Calculated properties

Formula, Space group, System, Method, Remark, Result, measured
Ta2W3CN4, P-6m2, "P substitutional on C (P_C), 1/4 substitution", PBE, doubtful: it includes the strain energy of another functional's geometry, substitution energy 1.47 eV, -
MgCdS2, R3m, "(11-20) face, 4.1 Å thick", LDA, -, ionization potential 6.56 eV, -
TiTaGe2Si2, F222, "(110) face, 4.2 Å thick", PBEsol, -, surface energy σ 1.52 J/m^2, -
NbNi3, Pmmn, "(100) face, 8.5 Å thick", PBE, -, electronic density of states near the Fermi level (within about 0.2 eV) 0.745 states/eV per atom, -
In3P2As, I-4m2, "(100) face, 6.4 Å thick", HSE06@PBE, -, ionization potential 5.45 eV, -
GeSb2S2Te2, R3m, -, rev-vdW-DF2, -, a 4.077 Å; lattice parameter c 38.79 Å; calculated density 5.671 g cm⁻³; mean NN distance 2.820 Å; mean interlayer distance 12.93 Å, -
beta-cobalt metal, -, -, RPBE, -, electronic density of states near the Fermi level (within about 0.4 eV) 1.113 states/eV per atom; DOS spin polarization near EF -63.58 %; max. atomic spin moment ms 1.646 μ_B, "Co (cubic close-packed (fcc), nanocrystalline, Fm-3m): ordered moment = 1.8 μB (film, 21.6 nm, for Co, 300 K, SQUID magnetometry)"
vacancy-ordered double perovskite cesium hexachlorotellurate(IV), -, -, HSE06@PBE, -, calculated VBM–CBM gap 3.42 eV, "optical gap = 3.15 eV (powder, 300 K, UV-vis absorption)"
lead zirconate titanate 50/50, P4mm, -, PBEsol, -, atomic volume 13.5 A^3/atom, -
Hf4C3N, Pm-3m, -, PBE, -, electronic density of states near the Fermi level (within about 0.4 eV) 0.178 states/eV per atom; alloy formation enthalpy from the Fm-3m parent compounds HfN and HfC -58.58 meV atom⁻¹, -
elemental iron, Fd-3m, "(001) face, 6.1 Å thick", PBE, -, surface energy σ 2.57 J/m^2, "Fe (bcc, Im-3m): mean surface energy = 2.1 J/m²"
wurtzite MgTe, P63mc, "Cd substituting for Mg, 1 in 18", PBE, -, a 4.611 Å; lattice parameter c 7.509 Å; average distance from the dopant site to its 4 nearest neighbors 2.866 Å; change in cell volume per atom 0.297 %, -